Calculated properties

Formula  Space group  Case  lab value  Functional  Remark  Result
Ca2Pt2Al  Immm  +0.75% uniaxial strain along [001]  -  LDA  -  density of states within about 0.2 eV of the Fermi level 0.420 states/eV per atom
CsIn3  I-4m2  -  volume 34.77 Å³/atom (diffraction)  PET-OMAD-S (machine-learned potential)  -  volume 34.6 Å³ per atom
monoclinic SnGeSi₄  Cm  -  -  r²SCAN  doubtful  mean electron effective mass 0.26 electron masses
monoclinic La₃B₂C₂As₂  C2/m  -  -  HSE  -  density of states within about 0.2 eV of the Fermi level 0.197 states/eV per atom
3R-WS2  R3m  +1% uniaxial strain along [1-100]  unstrained WS2 (3R, R3m): optical gap 2.07 eV  GFN1-xTB (tight binding)  doubtful: it relaxed to a cell whose proportions differ from the given one's by over 8%  calculated band gap 1.72 eV
triclinic C₁₆H₁₁IO  P1  external pressure of 2 GPa  -  DD-PBE0  -  calculated band gap 3.35 eV
orthorhombic CoHfSi  Pnma  +2% isotropic strain within the (010) plane  -  r²SCAN  -  longest distance from Co to its first shell of neighbours 2.493 Å; strain normal to the (010) plane -1.704 %
MoCo4Cu  I422  -  -  EAM (force field)  -  volume 13.4 Å³ per atom
InAlS3  P63/mmc  +2% biaxial strain in the (10-10) plane  -  HSE06@PBE  -  calculated smallest direct gap 2.051 eV
monoclinic MgSr₃Ba₄Ge₄  Pm  +1.5% isotropic strain within the (001) plane  -  HSE  -  lattice constant a 8.644 Å; lattice constant b 5.202 Å; lattice constant c 9.404 Å; density 4.427 g/cm³; mean distance to the nearest neighbour 3.223 Å; shortest distance from Ge to its first shell of neighbours 2.931 Å
cubic PbCo₂Mn  Fm3̄m  +1.5% axial strain along [001] at fixed cross-section  -  LDA  -  density of states within about 0.2 eV of the Fermi level 0.386 states/eV per atom; mean Fermi velocity 4.994 10⁵ m/s; spin polarisation near the Fermi level 62.36 %; largest spin moment on one atom 3.082 μB
tetragonal CuSrTeF  P4/nmm  -  -  SevenNet-0 (machine-learned potential)  -  formation energy -1.93 eV per atom
hexagonal InVO₃  P6₃/mmc  lattice fixed to that of VGaO₃  -  LDA  -  net magnetic moment 0.40 μB per atom
cubic Hf₂SnBaO₆  Fm3̄m  -  -  SevenNet-l3i5 (machine-learned potential)  -  lowest optical phonon at the zone centre (negative if imaginary) -129.4 cm⁻¹
tetragonal PbAgZr  I4/mmm  -  -  MACE-MPA-0 (machine-learned potential)  -  formation energy -0.05 eV per atom
SiGe5N8  Pm  +5.4% shear strain between [001] and [010]  -  r²SCAN  -  mean electron effective mass 0.29 electron masses